* trigonal BiPbCsI$_6$ (space group P312): DFT-r2SCAN mean electronic relative permittivity 3.953, long-wavelength refractive index (mean over directions) 1.988, birefringence (extraordinary less ordinary index) -0.269
* trigonal Ga$_6$PSb$_5$ (space group P3m1): DFT (LDA) formation energy -0.1 eV per atom
* tetragonal HgCd$_2$MgSe$_4$ (space group I$\bar{4}$2m): DFT-r2SCAN (remark: without LO-TO splitting) highest zone-center phonon 282 cm⁻¹
* tetragonal Cd$_3$Ni$_2$Pd (space group P4/mmm): DFT-HSE06 volume 16 Å³ per atom
* monoclinic Be$_2$Br$_3$I (space group Cm): PET-MAD-S 1.6+D3(BJ) (machine-learned potential) lowest optical phonon at the zone centre (negative if imaginary) 46.08 cm⁻¹
* orthorhombic Co$_4$LuSrGe$_4$ (space group Cmmm): HSEsol volume 15 Å³ per atom
* NbVMo2 (space group P4/mmm): MACE-MPA-0 (machine-learned potential) formation energy -0.1 eV per atom
* Ra2ZnTeO6 (space group Fm-3m): DFT (LDA) bulk modulus 137 GPa
* AgAu2Cu9 (space group P-3m1): MACE-MPA-0 (machine-learned potential) lowest optical phonon at the zone centre (negative if imaginary) 63.91 cm⁻¹
* tetragonal CoAgCuBr$_4$ (space group I$\bar{4}$), uniaxial [110] strain of +1.5%: CHGNet 0.3.0 (machine-learned potential) (remark: without LO-TO splitting) highest zone-center phonon 172 cm⁻¹
* diamond-cubic Ge (space group Fd$\bar{3}$m): DFT (LDA) computed smallest direct gap 0.303 eV
* tetragonal Nb$_3$C$_2$ (space group P4/mbm): optB88-vdW density of states within about 0.2 eV of the Fermi level 0.439 states/eV per atom
* monoclinic Ta$_6$O (space group C2/m), under 10 GPa: MACE-MPA-0 (machine-learned potential) lowest optical phonon at the zone centre (negative if imaginary) 92.45 cm⁻¹
* monoclinic AlGaS$_2$Se (space group Cm): DFT-r2SCAN shortest distance from Ga to its first shell of neighbours 2.209 Å, longest distance from Ga to its first shell of neighbours 2.426 Å
* cubic Al$_2$Y$_6$C (space group Fm$\bar{3}$m): DFT-PBEsol lowest optical phonon at the zone centre (negative if imaginary) 45.84 cm⁻¹, electron-phonon coupling constant λ 0.510, electrons' mean free path at 300 K 4.149 nm
* tetragonal Pt$_2$YB$_2$C (space group I4/mmm): MS2 volume 13 Å³ per atom
* Sc4As3S (space group Cmmm): PET-MAD-S 1.6 (machine-learned potential) lowest optical phonon at the zone centre (negative if imaginary) 102.0 cm⁻¹
* cubic AlCaF$_6$ (space group Fm$\bar{3}$m), uniaxial [111] strain of -0.75%: vdW-DF-cx density of states within about 0.2 eV of the Fermi level 1.416 states/eV per atom, energy relative to the unstrained cell 0.042 meV/atom, uniaxial stress, positive in tension -0.127 GPa
* rhombohedral SrBaNCl (space group R3m): PBEsol+D3(BJ) formation energy -1.6 eV per atom
* monoclinic RuNi$_3$Nb$_8$ (space group C2/m): DFT-HSE06 computed band gap 0.0 eV
* tetragonal SnCaSe$_2$ (space group P4/mmm): DFT (LDA) lowest optical phonon at the zone centre (negative if imaginary) 55.37 cm⁻¹
* monoclinic Ga$_2$InCd$_3$Sb$_3$S$_3$ (space group Cm): DFT-HSE06 electron effective mass 0.10 electron masses
* tetragonal Sn$_2$Y$_4$N (space group I4/mmm), constrained to the Y$_4$Ge$_2$N lattice: DFT-PBEsol resistivity from phonons at 300 K (in the basal plane) 83.42 μΩ cm, resistivity from phonons at 300 K (along c) 66.90 μΩ cm, electron-phonon coupling constant λ 0.466, electrons' mean free path at 300 K 3.172 nm
* zincblende MgTe: DFT-PBEsol bulk modulus 36 GPa
* GeSi3 (space group P-4m2): revPBE0 computed smallest direct gap 1.932 eV
* B8 BaO, uniaxial [1$\bar{1}$00] strain of +1.2%: PBEsol+D3(BJ)+SOC (remark: without LO-TO splitting) highest zone-center phonon 440 cm⁻¹; vs expt.: unstrained BaO (Fm-3m): highest zone-centre phonon 146 cm⁻¹ (infrared TO mode)
* tetragonal Ir$_3$Mn (space group P4/mmm), ε$_{biax}$ = +1.5% in the (110) plane: DFT-r2SCAN (remark: not the ground state) density of states within about 0.4 eV of the Fermi level 0.952 states/eV per atom, highest zone-centre vibration of the computed cell 231.0 cm⁻¹, largest spin moment on one atom 3.555 μB, energy relative to the unstrained cell 11.39 meV/atom, mean in-plane stress, positive in tension 8.469 GPa
* rhombohedral B$_5$Bi$_2$As$_2$Sb (space group R3m): revTPSS formation energy 0.5 eV per atom
* GaAlAsBi (space group Pmc21), on the lattice of GaAlAsSb: DFT-PBEsol computed band gap 0.0 eV
* hexagonal Sc$_2$SbSe (space group P$\bar{6}$m2): PET-MAD-S 1.6 (machine-learned potential) shear modulus (Hill average) 46.63 GPa, Young's modulus (Hill average) 116.0 GPa, elastic constant C11 118.2 GPa, elastic constant C12 38.41 GPa, elastic constant C13 58.19 GPa, elastic constant C33 143.0 GPa
* orthorhombic NbScO$_4$ (space group Pnc2): GW (G₀W₀@HSE06) computed smallest direct gap 5.620 eV; vs expt.: NbScO4 (monoclinic wolframite-type, P2/c): band gap 4.8 eV (powder, UV-vis diffuse reflectance)
* rhombohedral Al4C3 (space group R-3m), +1% biaxial strain in the (10-10) plane: DFT-PBEsol lowest optical phonon at the zone centre (negative if imaginary) 166.8 cm⁻¹, mean lattice thermal conductivity at 300 K 23.00 W/(m K), lattice thermal conductivity across the c axis at 300 K 23.84 W/(m K), lattice thermal conductivity along the c axis at 300 K 21.31 W/(m K), mean lattice thermal conductivity at 300 K with a single isotope of each element 23.04 W/(m K)